Simulation summary

## OsTlO₃ (No. 148), transition: Néel
r2SCAN linear response, Monte Carlo results
Néel point calculated by the linear-response method: 380 K

## Nb4Mn6NiBe (P-3m1), (10-12) surface, no spin
DFT-PBEsol results
WF: 4.16 eV

## Mn6O6TeF6 (R-3)
DFT-r2SCAN results
formation energy per atom: -2.24 eV per atom

## BiFe3O6 (Pbcm)
r2SCAN+U+rVV10 results
mean atomic volume: 11.2 Å³ per atom

## NbK₂Se₃ (No. 193)
r2SCAN+rVV10 results
remark: the magnetic order is undecided
net magnetization: 0.17 Bohr magnetons per atom

## Mg3AgSb3 (P3m1)
r2SCAN+rVV10 results
mean atomic volume: 24.9 Å³ per atom

## NiGaO3 (R3m)
r2SCAN+U results
mean atomic volume: 10.0 Å³ per atom

## Pd₂ScGe (No. 225)
the RPA on formation and cohesion (on r2SCAN's orbitals) results
RPA formation energy: -0.81 eV per atom
RPA atomization energy per atom: 4.54 eV per atom

## Mg₁₀Bi₂Te₇ (No. 4), light: 520, lifetime: 1, gap: HSE06, bands: semilocal
a photovoltaic cell's simulation (drift-diffusion, with HSE06's gap and AMSET on r2SCAN's bands) results
PCE under a 520 nm laser: 36.4 %
open-circuit voltage under 520 nm laser illumination: 1.20 V
short-circuit responsivity under a 520 nm laser: 399 mA/W
FF (laser, λ = 520 nm): 76 %

## Al₂Co₁₀Y (No. 71)
DFT-r2SCAN results
net magnetization: 1.27 Bohr magnetons per atom

## ZnTaN2 (R3m)
DFT-r2SCAN results
formation energy per atom: -0.83 eV per atom

## SrN2 (C2/c)
DFT-r2SCAN results
maximum on-site magnetic moment: 0.25 Bohr magnetons
magnetization: 0.00 T
Fermi-level spin polarization magnitude: 0.00 %
energy of the lowest non-ferromagnetic order relative to the ferromagnetic state: -40 meV per magnetic atom

## NbBiO₄ (No. 9)
DFT-HSE06 results
calculated smallest direct band-gap energy E_g,dir: 4.62 eV
calculated SOC-corrected band gap: 3.93 eV
experiment: NbBiO4 (P-1): band gap 3.36 eV (powder, diffuse reflectance); NbBiO4 (phase not stated): band gap 2.6 eV

## Bi₂Sb (No. 164)
r2SCAN+rVV10 results
D_calc: 8.80 g/cm3
ΔE vs. competing phases: 11 meV atom⁻¹
energy of cohesion: 2.63 eV per atom
density of states at the Fermi level: 0.07 per eV per atom
experiment: Bi2Sb (R-3m): density 8.886 g/cm³ (287.15 K, specific gravity of Bi-Sb alloy)

## InNiLa₂O₆ (No. 193)
r2SCAN+U results
mean atomic volume: 16.0 Å³ per atom

## AgSi₃As₅ (No. 11)
r2SCAN+rVV10 results
D_calc: 4.81 g/cm3
ΔE vs. competing phases: 87 meV atom⁻¹
energy of cohesion: 3.67 eV per atom
density of states at the Fermi level: 0.16 per eV per atom

## Ca₂C (No. 225)
DFT-r2SCAN results
net magnetization: 0.00 Bohr magnetons per atom

## Hf₈C₂N₃ (No. 12)
DFT-r2SCAN results
D_calc: 13.10 g/cm3
ΔE vs. competing phases: 90 meV atom⁻¹
energy of cohesion: 7.40 eV per atom
density of states at the Fermi level: 0.37 per eV per atom

## CuPd₃Ni₄ (No. 166), double counting: fixed, bands: pbesol, kelvin: 600
PBEsol+DMFT at 600 K with a fixed double counting results
smaller of the magnetic-ion shares of the valence and conduction band edge states in DMFT, taken as 0 when no gap exists or a wide band sets it: 0.00 %

## K₈MnGa₇O₂₀H₄ (No. 1)
DFT-HSE06 results
calculated bandgap energy: 1.82 eV

## Pb6CuTi5O17 (P4mm)
r2SCAN+rVV10 results
G-modulus: 50 GPa
Young's modulus: 126 GPa

## TaSiO4 (C2/m)
DFT-r2SCAN results
mean atomic volume: 14.3 Å³ per atom

## Ca3La2As4 (Pnma), no spin
DFT-r2SCAN results
formation energy per atom: -1.48 eV per atom

## TiSc₂Si (No. 86)
DFT-r2SCAN results
maximum on-site magnetic moment: 1.06 Bohr magnetons
energy of the lowest non-ferromagnetic order relative to the ferromagnetic state: -40 meV per magnetic atom